Simulation summary

According to r2SCAN, V5Co4Ge4 (I-42m) has a magnetic moment of 0.08 μB per atom. At the r2SCAN level, Sc5Ga3 intermetallic (P63/mcm) shows a formation energy of -0.59 eV per atom. Experimentally, it has a formation enthalpy of -475.2 kJ/mol (powder, 298 K, direct synthesis calorimetry). At the HSE06 level, the cesium silver fluoride Cs12Ag6F19 (P1) shows a magnetic moment of 0.03 μB per atom. According to PBEsol, beta-LuBO3 has a formation energy of -3.12 eV per atom. At the r2SCAN+D4 level, the titanium niobium bromide TiNb2Br6 (P-1) shows a volume of 26.1 Å³ per atom. According to r2SCAN, ZrCo2 (R-3m) has a largest atomic moment of 1.64 μB, a magnetisation of 0.62 T, a size of the spin polarisation at Fermi level of 19 % and a lead of parallel spins over the best other order of 23 meV per magnetic atom. At the r2SCAN level, the barium gadolinium scandium oxide BaGdScO4 (P4/nmm) shows a magnetic moment of 0.00 μB per atom. At the r2SCAN level, the uranium chromium silicide U4CrSi3 (I4/mcm) (without spin polarization) shows a volume of 18.0 Å³ per atom. According to r2SCAN, NiCu2Zn intermetallic (P4/mmm) has a shear modulus of 70 GPa and a Young's modulus of 184 GPa. At the r2SCAN level, LaBi2O4Br (P4/mmm) shows a density of 7.83 g/cm³, an energy above competing phases of -53 meV/atom and a cohesive energy of 4.75 eV/atom. At the r2SCAN+rVV10 level, the cesium chromium bromide CsCrBr3 (P21/c) shows a density of 4.37 g/cm³, an energy above competing phases of 33 meV/atom and a cohesive energy of 3.23 eV/atom. According to PBE, Y2Ga3 (Immm) has a formation energy of -0.60 eV per atom.